DFT results

formula; space group; system; experiment; theory; result
TaPO5; -; film with its surfaces parallel to the (100) planes, about 10 Å thick (on the ordered crystal's own axes); -; DFT-PBEsol; electron affinity (EA) 5.04 eV
Fe3C; -; film with its surfaces parallel to the (100) planes, about 8 Å thick, with Os for the outermost Fe; -; DFT-PBE; "average DOS within approximately ±0.2 eV of the Fermi level 0.959 states/eV per atom; spin polarisation near the Fermi level -19.85 %; largest on-site spin moment 2.406 μB"
rock-salt TiN; Fm-3m; Ta incorporated on the Ti sublattice, 1 in 16; -; DFT-PBEsol; average DOS within approximately ±0.4 eV of the Fermi level 0.411 states/eV per atom
HfZrTiS6; R3; sheet, 1 layer; -; DFT (LDA); hole effective mass (harmonic mean over directions) 0.201 m0
rock-salt VC; -; neutral H in an interstitial position, 32-atom cell; -; rev-vdW-DF2; average DOS within approximately ±0.4 eV of the Fermi level 0.509 states/eV per atom
ordered PbHf0.5Ti0.5O3; I4/m; -; -; DFT (r2SCAN); formation energy -2.63 eV atom⁻¹
Hg2AsI; R3m; neutral Hg on the I site, 28-atom cell; -; DFT-PBE; average DOS within approximately ±0.4 eV of the Fermi level 0.212 states/eV per atom
monoclinic InSe; -; isolated sheet, 3 layers; InSe (layered, R3m): electron affinity = 4.45 eV (few layers); DFT (LDA); electron affinity (EA) 4.27 eV
Mg4AsBr3Cl2; P-62m; -; -; hybrid DFT (HSE06); computed energy gap 2.99 eV
galena (PbS); Fm-3m; neutral S-on-Pb antisite, 32-atom cell; -; DFT-PBEsol; "average outward displacement of the defect's nearest neighbors 0.020 Å; max. displacement of host atoms 0.299 Å"
In2GaAsP2; Cc; -; -; PET-OMAD-S (machine-learned potential); "polycrystalline P-wave velocity 4.643 km/s; isotropic aggregate VS 2.526 km/s; ΘD (elastic) 289.4 K"
(010) ordered Nb0.5Ta0.5Si surface; Amm2; 6.5 Å film; -; RPBE; average DOS within approximately ±0.2 eV of the Fermi level 0.528 states/eV per atom